Computed values

rhombohedral SnTe<sub>2</sub> [R-3m, #166] by vdW-DF-cx => volume 31.7 Å³ per atom
LuSc3O6 [R-3] by MACE-MPA-0 (machine-learned potential) => volume 13.2 Å³ per atom
rhombohedral Mg<sub>2</sub>LaAu<sub>2</sub>Ga<sub>2</sub> [R-3m, #166] by HSE06 hybrid DFT (remark: doubtful: it includes the strain energy of another functional's geometry) => formation energy -0.62 eV per atom
triclinic HgInBr<sub>4</sub> [P-1, #2] by DFT-LDA (remark: doubtful: it includes the strain energy of another functional's geometry) => formation energy -0.91 eV per atom
monoclinic FeNi<sub>2</sub>S<sub>4</sub> [C2/m, #12], on the lattice of FeV2S4 by DFT (PBEsol) => mean distance to the nearest neighbour 2.237 Å, mean distance from the Ni site to its 6 nearest neighbours 2.316 Å
6R-TaS<sub>2</sub> by r²SCAN+D3(BJ) => formation energy -1.26 eV per atom [measured: TaS2 (P63/mmc): formation enthalpy = -1.223 eV/atom (powder, Kubaschewski's thermochemical tables)]
C40 TaSi<sub>2</sub> by DFT (PBEsol) => elastic constant C33 486.7 GPa, elastic constant C44 140.4 GPa, Poisson's ratio (Hill average) 0.195, longitudinal speed of sound in a polycrystal 6.604 km/s, transverse speed of sound in a polycrystal 4.064 km/s, elastic Debye temperature 549.2 K [measured: C33 = 476.7 GPa (at room temperature, by resonant ultrasound spectroscopy), C44 = 143.7 GPa (295 K, resonant ultrasound spectroscopy), Poisson's ratio = 0.19 (295 K, resonant ultrasound), Debye temperature = 552 K (from elastic constants, resonant ultrasound)]
tetragonal Cs<sub>2</sub>TlScCl<sub>6</sub> [P4/mmm, #123] by r2SCAN meta-GGA => density 3.592 g/cm³, mean distance to the nearest neighbour 2.827 Å, lattice constant a 5.506 Å, lattice constant c 11.10 Å, mean distance from the Sc site to its 6 nearest neighbours 2.632 Å